DFT results

Calculations on tetragonal AgCuHgGeSe₄ (I-4, no. 82) ((100) in-plane biaxial strain of -0.5%) with DFT-PBEsol (remark: without LO-TO splitting) yield a top zone-centre optical mode of 257 cm^-1.

Calculations on trigonal RbKZn₂Bi₂ (P-3m1, no. 164) with DFT-PBEsol (remark: without LO-TO splitting) yield a top zone-centre optical mode of 172 cm^-1.

Calculations on rhombohedral NaLuS₂ (R-3m, no. 166) ((0001) in-plane biaxial strain of +1.5%) with DFT-PBEsol (remark: without LO-TO splitting) yield a top zone-centre optical mode of 275 cm^-1.

Calculations on tetragonal Zr₃RuZn₂ (P4/mmm, no. 123) with DFT-PBEsol (remark: without LO-TO splitting) yield a top zone-centre optical mode of 226 cm^-1.

With HISS, we obtain for tetragonal ordered Sn₀.₂₅Ge₀.₁₂₅Si₀.₆₂₅ (P-42m, no. 111) (remark: without LO-TO splitting) a top zone-centre optical mode of 464 cm^-1.

Calculations on trigonal As₂Se₃ (P-3m1, no. 164) with optB86b-vdW (remark: without LO-TO splitting) yield a top zone-centre optical mode of 249 cm^-1.

With SevenNet-l3i5 (machine-learned potential), we obtain for rhombohedral KZn₂BO₃Cl₂ (R32, no. 155) ((0001) in-plane biaxial strain of +0.75%) (remark: without LO-TO splitting) a top zone-centre optical mode of 1197 cm^-1.

Calculations on delta-Ni₂Al₃ with DFT-r2SCAN (remark: without LO-TO splitting) yield a top zone-centre optical mode of 384 cm^-1.

With PET-OMat-S+D3(BJ) (machine-learned potential), we obtain for Ga5AlN2P4 (P3m1) (-1.6% biaxial strain in the (11-20) plane) (remark: without LO-TO splitting) a top zone-centre optical mode of 624 cm^-1.

With DFT-PBEsol, we obtain for hexagonal delafossite ScCuO₂ (remark: without LO-TO splitting) a top zone-centre optical mode of 740 cm^-1.

With DFT-PBEsol, we obtain for tetragonal RbNa₂CuO₂ (I4mm, no. 107) (remark: without LO-TO splitting) a top zone-centre optical mode of 619 cm^-1.

Calculations on Zr4CN (Cmmm) (+1% biaxial strain in the (010) plane) with DFT-HSE06 (remark: without LO-TO splitting) yield a top zone-centre optical mode of 608 cm^-1.

Calculations on NbNiCo4 (F-43m) with DFT-PBEsol (remark: without LO-TO splitting) yield a top zone-centre optical mode of 420 cm^-1.

Calculations on tetragonal SrCuO₂ (P4/mmm, no. 123) (constrained to the CaCuO₂ lattice) with PBEsol+D4 (remark: without LO-TO splitting) yield a top zone-centre optical mode of 591 cm^-1. As measured, unstrained SrCuO2 (Cmcm) has a highest zone-centre phonon of 580 cm⁻¹ (single crystal, polarized far-infrared reflectivity fit).

Calculations on Cd3Sn3Se2Te4 (C2/m) with DFT-r2SCAN (remark: without LO-TO splitting) yield a top zone-centre optical mode of 132 cm^-1.

With DFT-r2SCAN, we obtain for trigonal ordered HgSe₀.₃₇₅Te₀.₆₂₅ (P3m1, no. 156) (remark: without LO-TO splitting) a top zone-centre optical mode of 163 cm^-1.

With DFT-PBEsol, we obtain for wurtz-stannite MnCu₂SiS₄ (remark: without LO-TO splitting) a top zone-centre optical mode of 504 cm^-1.

With DFT-PBEsol, we obtain for tetragonal LaNbO₄ (I4₁/a, no. 88) (under uniaxial strain of -1.5% in the [001] direction) (remark: without LO-TO splitting) a top zone-centre optical mode of 790 cm^-1. When LaNbO4 (C2/c) is measured, the highest zone-centre phonon is 803 cm⁻¹ (at room temperature, by Raman spectroscopy, on a polycrystal).

With MACE-MPA-0 (machine-learned potential), we obtain for orthorhombic Pt₃Cu₂Ge (Cmmm, no. 65) (constrained to the Ni₃Cu₂Ge lattice) (remark: without LO-TO splitting) a top zone-centre optical mode of 326 cm^-1.

With DFT-r2SCAN, we obtain for orthorhombic Hf₂ZrN (Cmmm, no. 65) (remark: without LO-TO splitting) a top zone-centre optical mode of 616 cm^-1.

With DFT-r2SCAN, we obtain for α-cristobalite SiO₂ (P4₁2₁2, no. 92) (under uniaxial strain of +2% in the [001] direction) (remark: without LO-TO splitting) a top zone-centre optical mode of 1208 cm^-1. Measurements on unstrained SiO2 (P41212) find a highest zone-centre phonon of 1196 cm⁻¹ (powder, infrared spectroscopy).

Calculations on monoclinic ordered Mg₀.₈Zn₀.₂O (C2/m, no. 12) with DFT-PBEsol (remark: without LO-TO splitting) yield a top zone-centre optical mode of 578 cm^-1.

With GFN1-xTB (tight binding), we obtain for Pb2SeTe (P4/nmm) (+1.6% biaxial strain in the (001) plane) (remark: without LO-TO splitting) a top zone-centre optical mode of 169 cm^-1.

With DFT-HSE06, we obtain for hexagonal LaCu₂In₃ (P6/mmm, no. 191) (remark: without LO-TO splitting) a top zone-centre optical mode of 213 cm^-1.

Calculations on chalcopyrite BeSiN₂ (at p = 2.5 GPa) with DFT-PBEsol (remark: without LO-TO splitting) yield a top zone-centre optical mode of 890 cm^-1.

With DFT-HSE06, we obtain for Ta2Co3Cu (R-3m) (+2.25% shear strain between [0001] and [1-100]) (remark: without LO-TO splitting) a top zone-centre optical mode of 420 cm^-1.

With DFT-PBEsol, we obtain for chalcopyrite CuAlS2 (I-42d) (+3% biaxial strain in the (110) plane) (remark: without LO-TO splitting) a top zone-centre optical mode of 420 cm^-1. In the lab, unstrained CuAlS2 (I-42d) shows a highest zone-centre phonon of 446 cm⁻¹ (single crystal, 300 K, Raman scattering).

Calculations on trigonal MgLaAgP₂ (P3m1, no. 156) (constrained to the MgLaAuP₂ lattice) with DFT (LDA) (remark: without LO-TO splitting) yield a top zone-centre optical mode of 326 cm^-1.

With DFT-PBEsol, we obtain for trigonal Sr₄B₂O₆BrCl (P3m1, no. 156) (remark: without LO-TO splitting) a top zone-centre optical mode of 1242 cm^-1.

Calculations on cubic HfRuIrGa (F-43m, no. 216) with DFT (LDA) (remark: without LO-TO splitting) yield a top zone-centre optical mode of 209 cm^-1.

With DFT-PBEsol, we obtain for rhombohedral CsRb₂Au₃As₂ (R-3m, no. 166) (remark: without LO-TO splitting) a top zone-centre optical mode of 222 cm^-1.

With DFT-r2SCAN, we obtain for cubic HfFe₅ (F-43m, no. 216) (under uniaxial strain of +1.2% in the [110] direction) (remark: without LO-TO splitting) a top zone-centre optical mode of 405 cm^-1.